Simulation summary

In experiments on SbSI (phase not stated), the formation enthalpy is -25.4 kcal/mol (vapour pressure measurement).
Q: What does r2SCAN+D3 give for paraelectric SbSI?
A: The formation energy is -0.4 eV/atom.

In experiments on Nb (Im-3m), the volume is 17.98 Å³/atom (diffraction).
Q: What does MS2 give for Nb (Im-3m)?
A: The volume is 18 Å³/atom.

In experiments on MnBr2 (P-3m1), the band gap is 5.1 eV (film, 2 layers, 1.7 K, scanning tunnelling spectroscopy).
Task: estimate the revTPSS result for MnBr2 (P-3m1) (remark: it relaxed far from the starting structure).
Answer: computed least direct gap 2.38 eV

Measurements on OsB2 (Pmmn) find a = 4.673, b = 2.87, c = 4.079 Å (orthorhombic OsB2 type, single crystal, 100 K, Pmmn setting, single-crystal XRD, on the paper's own axes).
Task: estimate the HSEsol result for orthorhombic OsB2 (Pmmn).
Answer: lattice constant a 2.841 Å, lattice constant b 4.651 Å and lattice constant c 4.052 Å

Task: estimate the optB86b-vdW result for HfAu3 (Pmmn).
Answer: formation energy -0.5 eV/atom

Q: What does PBE give for Ba2CuTeO6 (C2/m) (remark: it relaxed far from the starting structure)?
A: The formation energy is -1.8 eV/atom.

Experiment gives PrNi5 (P6/mmm) a volume of 14.17 Å³/atom (diffraction).
Q: What does vdW-DF2 give for PrNi5 (P6/mmm)?
A: The volume is 15 Å³/atom.

Q: What does r2SCAN+D4 give for GdRh2Si2 (I4/mmm) (remark: in its own antiferromagnetic order)?
A: The magnetic moment is 0.0 μB/atom.